Computed values

compound  symmetry  case  functional  remark  work function φ [eV]  experiment
PdTeSe  No. 156  (11-20) slab, t_film = 5.9 Å  GGA-PBE  -  4.98  -
Si-II  -  (001) slab, t_film = 22.4 Å  GGA-PBEsol  -  4.44  Si (Fd-3m): work function 4.8 eV (single crystal, (001) face, clean 2x1 reconstructed surface, doping below 1e18 cm-3, photoemission yield spectroscopy)
Sn3SSe5  -  Bi-on-Se substitution (Bi_Se) (site 3 of 5) in a sheet, site fraction 1/15  WC  doubtful  5.05  -
γ-TiCu  P4/nmm  (100) surface, 6.2 Å film  GGA-PBEsol  -  3.66  -
L12 FeNi3  No. 221  (111) slab, t_film = 8.1 Å  GGA-PBEsol  -  5.17  -
PdMg3 intermetallic  No. 221  (111) slab, t_film = 12.0 Å  LDA  -  3.76  -
PtFe  -  (110) film, about 8 Å thick, with Mn for the outermost Fe  WC  -  4.60  -
Mo  Im-3m  (111) surface, 4.5 Å film  GGA-PBE  -  3.87  work function 4.55 eV (bcc, single crystal, (111) face)
titanium zinc telluride (TiZnTe4)  No. 10  (100) slab, t_film = 5.9 Å  LDA  -  5.37  -
orthorhombic SnTi3  -  (001) slab, t_film = 4.7 Å  GGA-PBEsol  -  4.32  -
rock-salt TaC  No. 225  (001) slab, t_film = 8.9 Å  GGA-PBEsol  -  3.59  work function 4.3 eV ((001) face, experiment quoted from Aizawa)
cobalt gold silicide (CoAuSi4)  No. 166  (11-20) slab, t_film = 7.8 Å  GGA-PBE  -  4.88  -
Ge2PBr  -  Te-on-Br substitution (Te_Br) in a sheet, with 12.5% tellurium  GGA-PBE  doubtful  5.37  -
Li2Ga intermetallic  No. 63  (010) slab, t_film = 4.7 Å  PBEsol+D3(BJ)  -  3.37  -
YGa2  P6/mmm  (11-20) surface, 6.4 Å film  GGA-PBE  -  4.19  -
PtNi2 intermetallic  -  thin (001)-oriented layer, film thickness ~12 Å, {110}-oriented with respect to the parent cubic axes, Pd in place of the outermost Ni  r²SCAN  -  4.83  -